In2O3 in Ima2, orthorhombic | HSE06 hybrid DFT | calculated minimum vertical gap between the valence and conduction bands 1.97 eV | density 7.24 g/cc | energy relative to competing phases 146 meV atom⁻¹ [experiment: In2O3 (D5_3, Ia-3): density 7.179 g/cm³; In2O3 (bixbyite, Ia-3): optical gap 3.71 eV]
Sr2OsH6 in Fm-3m | HSE06 hybrid DFT | calculated minimum vertical gap between the valence and conduction bands 3.73 eV
SiSe in Pnma | HSE06 hybrid DFT | calculated minimum vertical gap between the valence and conduction bands 0.74 eV
KMgBi in P4/nmm, tetragonal | HSE06 hybrid DFT | calculated minimum vertical gap between the valence and conduction bands 0.98 eV | calculated electronic band gap Eg with SOC included 0.37 eV [experiment: band gap 0.02 eV (single crystal, 5.2 K, scanning tunnelling spectroscopy)]
Li6NBr3 in P2_1/c, monoclinic | HSE06 hybrid DFT | calculated minimum vertical gap between the valence and conduction bands 3.48 eV
MgZn2P2 in P-4m2, tetragonal | HSE06 hybrid DFT | calculated minimum vertical gap between the valence and conduction bands 1.64 eV
AlSiCN in Pmc2_1, orthorhombic | HSE06 hybrid DFT | calculated minimum vertical gap between the valence and conduction bands 4.25 eV
Bi2HgO5 in Pbca, orthorhombic | HSE06 hybrid DFT | calculated minimum vertical gap between the valence and conduction bands 1.29 eV
NaSrAs3O9·3H2O in P-1, triclinic | r2SCAN0 | calculated minimum vertical gap between the valence and conduction bands 6.90 eV | density 3.19 g/cc | energy relative to competing phases 42 meV atom⁻¹
MgGaAlS4 in I-4, tetragonal | HSE06 hybrid DFT | calculated minimum vertical gap between the valence and conduction bands 4.26 eV
BiInS2 in P2_1/m, monoclinic | HSE06 hybrid DFT | calculated minimum vertical gap between the valence and conduction bands 0.25 eV | calculated electronic band gap Eg with SOC included 0.00 eV | density 6.00 g/cc | energy relative to competing phases 24 meV atom⁻¹
InGeSe3 in P-31m | HSE06 hybrid DFT | calculated minimum vertical gap between the valence and conduction bands 1.84 eV | calculated electronic band gap Eg with SOC included 1.38 eV